First-principles data

LuNi2B2C (lutetium nickel borocarbide) (space group I4/mmm); vdW-DF-cx; longitudinal speed of sound: 5.91 km/s; transverse speed of sound: 2.97 km/s; Debye temperature: 448 K [observed: Debye temperature 360 K (calorimetric, specific heat)]
Li2TiGeO5 (space group P4/nmm); HSE06; electronic permittivity: 3.28
Ni3MgC (space group Pm-3m); rev-vdW-DF2; longitudinal speed of sound: 6.28 km/s; transverse speed of sound: 2.93 km/s; Debye temperature: 428 K [observed: Debye temperature 284 K (calorimetric, T³ term of the low-temperature heat capacity)]
cubic nickel oxide; HSE06+D3 (remark: D3 may have made this false); calculated band gap: 4.59 eV [observed: band gap 3.6 eV (direct)]
Fe2Ge3 (space group P-4c2); vdW-DF3-opt2; spin moment of Fe: 0.00 μB
D03 trimanganese silicide; PBE; spin moment of Mn: 2.43 μB [observed: ordered moment 1.72 μB (single crystal, for Mn, single-crystal neutron diffraction)]
LiIn (space group Fd-3m); LAK; lattice constant a: 6.977 Å [observed: a = 6.801 Å (NaTl type, 300 K, neutron diffraction)]
ZrI3 (zirconium triiodide) (space group Pmmn); revPBE (remark: it relaxed far from the starting structure); volume: 71.7 Å³ per atom [observed: ZrI3 (P63/mcm): volume 37.78 Å³/atom (diffraction)]
modified-fluorite ruthenium dioxide; optB86b-vdW; lattice constant a: 4.849 Å [observed: a = 4.859 Å (time-of-flight neutron powder diffraction)]
B2 PdAl (space group Pm-3m); revPBE; volume: 14.8 Å³ per atom
zinc-blende BP (space group F-43m); PET-OMAD, Reuss's bound at 300 K, on a structure that the potential relaxed and DFT didn't; bulk modulus: 155 GPa [observed: bulk modulus 174 GPa (diamond-like)]
xenotime holmium phosphate; PBE (remark: without LO-TO splitting); highest zone-center phonon frequency: 1014 cm⁻¹ [observed: highest zone-centre phonon 1055 cm⁻¹ (295 K, micro-Raman)]
wurtzite CdSe (space group P63mc); PBE+D3; bulk modulus: 50 GPa [observed: bulk modulus 53 GPa (wurtzite)]
tetragonal thallium monoselenide; HSE06; calculated band gap: 0.88 eV [observed: band gap 0.75 eV (tetragonal)]
NaScSe2O6 (space group Pnma); B3LYP; calculated band gap: 5.78 eV [observed: optical gap 5.5 eV (298 K, UV-vis diffuse reflectance)]
Sr2YTaO6 (strontium yttrium tantalate) (space group P2_1/c); HSE06 (remark: of the electrons alone, at long wavelengths); refractive index: 1.96; birefringence: 0.00898
L21 AlHfNi2; B3LYP; formation energy: -0.68 eV per atom [observed: formation enthalpy -232.8 kJ/mol (high-temperature direct synthesis calorimetry)]
witherite (barium carbonate) (space group Pnma); PBE+D3; calculated least direct gap: 4.48 eV
LaNi12B6 (space group Cmc21); HSE06+D3; formation energy: -0.38 eV per atom
colquiriite LiCAF; revPBE; calculated band gap: 7.68 eV [observed: optical gap 10.7 eV (optical absorption edge)]
hcp Re (space group P63/mmc); PET-MAD, Reuss's bound at 300 K, on a structure that the potential relaxed and DFT didn't; bulk modulus: 242 GPa [observed: bulk modulus 368 GPa]
CrF3 (chromium(III) fluoride) (space group R-3c); rVV10; volume: 11.7 Å³ per atom
Au2Sc (space group I4/mmm); r2SCAN+D3; lattice constant a: 3.516 Å; lattice constant c: 8.720 Å [observed: a = 3.508, c = 8.725 Å (MoSi2 type)]
SrNa2GeS4 (space group R3c); LDA; formation energy: -1.24 eV per atom